First-principles data

HSE12s gives ordered Ta5Si0.5Ge0.5 (C2/m) an average volume per atom of 17 Å3/atom.
r²SCAN gives Cu2Na2SnTe4 (C2/m) a DOS within ~0.2 eV of EF of 0.310 states/eV per atom.
GGA-PBEsol gives AuCd5 (P-62m) an in-plane ρλ product of 14.69 10⁻¹⁶ Ω m², a ρλ along the c-axis of 11.80 10⁻¹⁶ Ω m², a Poisson's ratio (Hill) of 0.347, an aggregate compressional wave velocity VP of 3.314 km/s, a transverse acoustic velocity vT in polycrystalline form of 1.605 km/s and a θD from the mean sound velocity of 199.6 K.
DFT-LDA gives ordered Ge0.25Sn0.75 (I-42d) a DOS within ~0.2 eV of EF of 0.023 states/eV per atom.
DFT-LDA predicts that IrNiW2 (P4/mmm) has an average volume per atom of 14 Å3/atom.
r²SCAN predicts that CdCu2S2SnTe2 (Fmm2) (remark: doubtful: the gap is so narrow that the bands may be crossed or inverted) has a calculated band-gap energy of 0.0 eV.
GGA-PBEsol predicts that TlBiS2 (R-3m) (at 2 GPa) has a lowest Γ-point phonon frequency excluding acoustic modes (imaginary reported as negative) of 49.64 1/cm.
DFT-LDA gives orthorhombic Sb2Se3 (Pnma) ((100) biaxial strain, ε = -3%) a lowest Γ-point phonon frequency excluding acoustic modes (imaginary reported as negative) of 10.41 1/cm.
r²SCAN predicts that Te (R-3) (external pressure of 1.5 GPa) has an average volume per atom of 34 Å3/atom. Experimentally, Te (P3121) at ambient pressure has a volume of 34.00 Å³/atom (diffraction).
HSE gives CSn (P3m1) ((0001) biaxial strain, ε = +1.6%) a calculated band-gap energy of 1.4 eV.
vdW-DF3-opt1 gives MoPdZr2 (P4/mmm) a ΔEf of -0.4 eV atom⁻¹.
SevenNet-l3i5 (machine-learned potential) gives AlAuS4Sn (I-4) (lattice fixed to that of AgAlSnS4) a lowest Γ-point phonon frequency excluding acoustic modes (imaginary reported as negative) of -26.46 1/cm.
rSCAN gives Hf2S (P6_3/mmc) ((0001) biaxial strain, ε = +0.75%) a calculated band-gap energy of 0.0 eV.
HSE gives Al5Pt2Rh3 (P4/mmm) a DOS within ~0.2 eV of EF of 0.334 states/eV per atom.
HSE gives NiAu3 (P4/mmm) (-4.5% biaxial strain in the (001) plane) a calculated band-gap energy of 0.0 eV.
r²SCAN gives Hf2HgTi (P4/mmm) a lattice parameter a of 3.078 Å, a unit-cell parameter c of 8.563 Å, a calculated density of 12.39 g/cm³ and an average nearest-neighbor distance of 3.020 Å.
vdW-DF-cx gives KN2P (Fd-3m) an average volume per atom of 13 Å3/atom.
r²SCAN predicts that Bi2S3 (R-3c) has a lattice parameter a of 7.172 Å, a unit-cell parameter c of 18.74 Å, a calculated density of 6.137 g/cm³ and an average nearest-neighbor distance of 2.800 Å. Measurements on Bi2S3 (bismuthinite, Pnma) find a density of 6.8 g/cm³ (specific gravity of mineral).
r²SCAN0+SOC gives Ag2S3SeSiSr (P1) an average volume per atom of 23 Å3/atom.
BLYP predicts that InBi2Te (P-1) (remark: doubtful: it includes the strain energy of another functional's geometry) has a ΔEf of 0.0 eV atom⁻¹.
GGA-PBEsol predicts that CdMg2Se2Te (P2_1) has an average volume per atom of 29 Å3/atom.
GGA-PBEsol gives BPSi2 (I-42d) (remark: doubtful: the gap is so narrow that the bands may be inverted) a directionally averaged hole effective mass (harmonic mean) of 0.292 m₀.
BEEF-vdW predicts that BCo3Hf (Pm-3m) has a ΔEf of -0.4 eV atom⁻¹.
PBEsol+DMFT gives Co2Mg3Nb3 (P-62m) a largest persistent d-electron local moment in the paramagnet of 0.275 Bohr magnetons, a maximum instantaneous local moment of a d shell of 1.791 Bohr magnetons and a mass enhancement m*/m of 1.373.